Formula, Space group, System, Theory, Remark, Result, measured
Ru3PtPd2Si3, Pm, "Pb substituting for Pt, 1 in 4", PBEsol, -, substitutional energy 3.6 eV, -
GaRhLa, "P6_3/mmc, hexagonal", "neutral vacancy on the La sublattice, 24 atoms per supercell, pure elements as reference", SevenNet-l3i5 (machine-learned potential), -, defect formation enthalpy ΔHf 3.3 eV, -
RhRu5, "C2/m, monoclinic", "(100) surface plane, film thickness 4.7 Å", r2SCAN, -, electronic density of states near the Fermi level (within about 0.2 eV) 1.097 states/eV per atom, -
Ni3AuZn2, P4/mmm, "(101) surface, 8.0 Å film", r2SCAN, -, specific surface energy 1.8 J m⁻², -
Mg2NbIn, P4/mmm, -, PBEsol, -, electronic density of states near the Fermi level (within about 0.4 eV) 0.417 states/eV per atom, -
ordered GaP0.125As0.75Sb0.125, "Pm, monoclinic", "neutral vacancy on the As sublattice (site 1 of 6), 32 atoms per supercell, pure elements as reference", r²SCAN+SOC, doubtful: it includes the strain energy of another functional's geometry, defect formation enthalpy ΔHf 3.2 eV, -
ordered Zr0.6Ti0.4S2, "C2/m, monoclinic", -, MACE-MPA-0+D3(BJ) (machine-learned potential), -, heat of formation -1.5 eV per atom, -
AuV4C2S, "P-6m2, hexagonal", "(11-20) surface plane, film thickness 6.0 Å", r2SCAN, -, work function φ 4.3 eV, -
Zn8K4SrRb11Ge8, "Cm, monoclinic", -, r2SCAN, -, lattice parameter a 16.13 Å; b-axis lattice constant 12.24 Å; unit-cell parameter c 10.76 Å, -
Si6C5Ge, "C222, orthorhombic", "neutral vacancy on the Si sublattice (3-fold site), 48-atom simulation cell", HSE06, doubtful: the cell isn't fully relaxed, computed largest energy gap near the Fermi level 1.123 eV; computed energy gap between occupied and unoccupied states 1.123 eV, -
KCl3, P-1, "I substituting for Cl (4-fold site), 1 in 24", r²SCAN+D3(BJ)-ATM, doubtful: it includes the strain energy of another functional's geometry, substitutional energy -0.5 eV, -
Zn2Au2PdNi3, "Fmmm, orthorhombic", -, WC, doubtful: it includes the strain energy of another functional's geometry, "energy of mixing ΔE_mix (reference states: Ni2AuZn and Pd2AuZn, both in space group P4/mmm) 22.03 meV per atom", -
Pd7AlGe2, I4/mmm, -, r²SCAN+D3(BJ)-ATM, -, volume per atom 15 Å^3/atom, -
TiSc4N4, "I4/m, tetragonal", "(100) surface plane, film thickness 13.9 Å", WC, -, electronic density of states near the Fermi level (within about 0.2 eV) 0.450 states/eV per atom, -
CsCl-type CoSi, Pm-3m, "Zn substituting for Co, 12.5% Zn", HISS, -, electronic density of states near the Fermi level (within about 0.4 eV) 0.203 states/eV per atom; degree of spin polarisation around EF 59.70 %; total spin magnetic moment of the cell 6.28 μB; maximum local spin moment 1.270 μB, -
HfY2P3, "P-3m1, trigonal", "Ti replacing Y, substitution level 1/8", PBEsol, -, lattice parameter a 3.807 Å; unit-cell parameter c 9.382 Å; mean distance between the dopant and its 6 nearest neighbours 2.610 Å; atomic volume change ΔΩ/Ω0 -2.853 %, -
TaScO4, "Pmn2_1, orthorhombic", "(010) surface plane, film thickness 12.6 Å", HSE06, -, ⟨dNN⟩ 1.883 Å; separation of the film's two opposite outermost atomic planes 11.61 Å; shortest interatomic distance d_min 1.717 Å, -
BiZrSc, "I4/mmm, tetragonal", "neutral vacancy on the Bi sublattice, 30 atoms per supercell, pure elements as reference", HSE06, doubtful: it includes the strain energy of another functional's geometry, defect formation enthalpy ΔHf 4.1 eV, -
ZrPd3, I4/mmm, "(100) surface, 7.9 Å film", EAM (force field), -, specific surface energy 1.7 J m⁻², -
Ni7Pd3, "C2/m, monoclinic", -, PBEsol, -, net magnetization 0.6 μB/atom, -
TlSe-type In0.5Ga0.5Te, -, "Cu replacing Ga, substitution level 1/8", LDA, -, computed energy gap between occupied and unoccupied states 0.000 eV, -
AlNaSe2, "I-42d, tetragonal", "(110) surface plane, film thickness 4.7 Å", PBEsol, -, computed minimum direct band gap 2.946 eV, -
Ta2Si, "I4/mcm, tetragonal", "Pb replacing Ta, substitution level 1/16", PBEsol, -, electronic density of states near the Fermi level (within about 0.4 eV) 0.585 states/eV per atom, -
Ga3RuZr2, "P6_3/mmc, hexagonal", "(10-10) surface plane, film thickness 13.5 Å", PBEsol, -, electronic density of states near the Fermi level (within about 0.2 eV) 0.852 states/eV per atom, -
BiOsBa2O6, "R-3, rhombohedral", "Cl replacing O, substitution level 1/18", r²SCAN+D3(BJ), not the ground state; doubtful: it includes the strain energy of another functional's geometry, substitutional energy 2.1 eV, -
ordered In0.2Al0.8As0.2Sb0.8, "R3m, rhombohedral", -, optB88-vdW, -, computed energy gap between occupied and unoccupied states 0.000 eV, -
TaAsO5, -, "thin film exposing the (100) face, film thickness ~10 Å, plane indexed on the ordered lattice, Se replacing the outermost O atoms", LDA, -, electron affinity χ 5.0 eV, -
V2RhPd2, I4/mmm, "(110) surface, 7.6 Å film", LDA, -, electronic density of states near the Fermi level (within about 0.2 eV) 1.228 states/eV per atom, -
beta-FeSO4, -, "neutral H interstitial, 48 atoms per supercell, pure elements as reference", r²SCAN+rVV10, doubtful: it includes the strain energy of another functional's geometry, defect formation enthalpy ΔHf 1.9 eV, -
Mn2TiO6, "P-31m, trigonal", -, GAM, not the ground state; doubtful, electron effective mass 0.74 m_0, -
CaGeO3 perovskite, "Pnma, orthorhombic", -, MACE-MPA-0 (machine-learned potential), -, volume per atom 11 Å^3/atom, volume 10.32 Å³/atom (diffraction)
Al2Ni2TaGe, "I4/mmm, tetragonal", -, HSE06, -, computed energy gap 0.0 eV, -